Computed values

Q: What does r2SCAN give for BaMg2In2N4 (No. 164)?
A: The shear modulus G is 65.3 GPa and the elastic modulus is 164 GPa.

Task: estimate the PBE result for CsAl(SeO3)2 (No. 186).
Answer: mean atomic volume 18.1 Å³ per atom

Task: estimate the PBEsol+DMFT at 600 K, paramagnetic result for Cs2CrSnCl6 (No. 139) (double counting: following, kelvin: 600).
Answer: largest screened local moment along one axis from paramagnetic DMFT 3.9 Bohr magnetons

Task: estimate the a test of r2SCAN's magnetic order (no splitting calculated) result for Na4Mn2O5 (No. 70).
Answer: HSE06 mean altermagnetic band splitting 0.000 eV

Task: estimate the PBE result for magnesium telluride (No. 136).
Answer: mean atomic volume 36.0 Å³ per atom
As measured, MgTe (P63mc) has a volume of 32.42 Å³/atom (diffraction).

Task: estimate the r2SCAN+rVV10 result for Ba2Sb (I4/mmm).
Answer: heat of formation -1.10 eV atom⁻¹

Task: estimate the r2SCAN result for Mn2TlP2 (No. 139).
Answer: largest local moment 3.45 Bohr magnetons, magnetization 0.00 T, unsigned degree of spin polarisation at E_F 0.0 % and E(lowest non-FM order) − E(FM) -223 meV per magnetic atom

Task: estimate the r2SCAN result for Li2Fe4S7 (No. 1).
Answer: total magnetic moment per atom 0.00 μB/atom

Q: What does HSE06 give for SrAs (No. 189)?
A: The calculated bandgap energy is 0.66 eV.

Q: What does r2SCAN+rVV10 give for Cs2AgLaCl6 (No. 225)?
A: The ρ_calc is 3.74 g/cm3, the signed distance to the hull of all other phases (positive above) is 28 meV per atom and the cohesion energy is 3.91 eV atom⁻¹.

Q: What does r2SCAN+rVV10 give for Rb3Nb2AsSe11 (No. 9)?
A: The decomposition energy for Se(s) loss is 0.20 eV per Se atom and the first-stage gravimetric selenium release capacity is 20.3 %.

Q: What does r2SCAN give for Hf2FeSi2 (No. 12)?
A: The heat of formation is -0.75 eV atom⁻¹.

Task: estimate the PBE result for Ta3Co5B2 (No. 127).
Answer: mean atomic volume 11.5 Å³ per atom

Q: What does r2SCAN give for SrPd (No. 62)?
A: The heat of formation is -0.60 eV atom⁻¹.

Task: estimate the r2SCAN+rVV10 result for K2SiB6P (R-3m).
Answer: total magnetic moment per atom 0.00 μB/atom

Q: What does r2SCAN give for TaBeB (No. 194)?
A: The mean atomic volume is 9.9 Å³ per atom.